DFT results

- MoSTe [Cm, no. 8]: PBE+D3(BJ) lattice parameter a 13.57 Å, unit-cell parameter b 3.325 Å, c-axis length 5.725 Å, crystal density 6.709 g/cm³, average nearest-neighbour interatomic distance 2.500 Å, β (conventional cell) 101.5 deg
- Sn2CuAg5 [Pmm2, no. 25], -1.5% axial strain in the [100] direction: MACE-MPA-0 (machine-learned potential) atomic volume 18.6 A^3/atom
- NiAlLa2O6 [P4/mmm, no. 123]: SevenNet-0 (machine-learned potential) atomic volume 11.4 A^3/atom
- CuInW2O8 [C2/c], -2.4% biaxial strain in the (100) plane: GGA-PBEsol (remark: doubtful) electron effective mass m* 1.00 m_e
- MoSnS3Se [P3m1, no. 156]: GGA-PBE calculated band gap 0.00 eV
- B2NP [Pmm2, no. 25], under 1 GPa: GFN1-xTB (tight binding) (remark: doubtful) mh* (harmonic average over directions) 0.663 m_e
- CdS (cadmium sulphide) [P3121, no. 152]: GGA-PBEsol atomic volume 21.9 A^3/atom [experiment: CdS (F-43m): volume = 24.81 Å³/atom (diffraction)]
- Ru4NbMoTi2 [Pmmm, no. 47]: GGA-PBE crystal density 9.536 g/cm³, average nearest-neighbour interatomic distance 2.660 Å, lattice parameter a 3.043 Å, unit-cell parameter b 6.075 Å, c-axis length 6.490 Å, mean distance d_avg of the 14 nearest atoms from the Mo site 2.905 Å
- Ga4P3Sb [R3m, no. 160]: r²SCAN atomic volume 22.2 A^3/atom
- HgSr2B2O6 [R-3m, no. 166]: HSE06@PBE calculated smallest valence-to-conduction band gap at the same k-point 3.179 eV
- HfZnO3 [R3c, no. 161]: GGA-PBEsol electron effective mass m* 0.39 m_e
- TiZrLi4Si2O10 [P4mm, no. 99], ε_biax = +1.2% in the (001) plane: GGA-PBEsol atomic volume 10.6 A^3/atom
- NbSSe [P-6m2], -3% uniaxial strain along [0001]: LDA atomic volume 18.7 A^3/atom
- GaIn2N3 [Pm, no. 6], uniaxial ε_[010] = +2.4%, ε⊥ = 0: PET-OMat-S (machine-learned potential) energy difference ΔE with respect to the unstrained lattice 5.990 meV/atom, uniaxial normal stress (compression negative) 5.356 GPa
- LiCl (lithium chloride) [P63mc, no. 186], under 2 GPa: PET-MAD-S 1.6 (machine-learned potential) atomic volume 19.1 A^3/atom [experiment: LiCl (Fm-3m) at ambient pressure: volume = 17.00 Å³/atom (diffraction)]
- Li2SiO3 (lithium metasilicate) [Cmc21, no. 36], ε_biax = -1.2% in the (001) plane: rev-vdW-DF2 calculated band gap 5.21 eV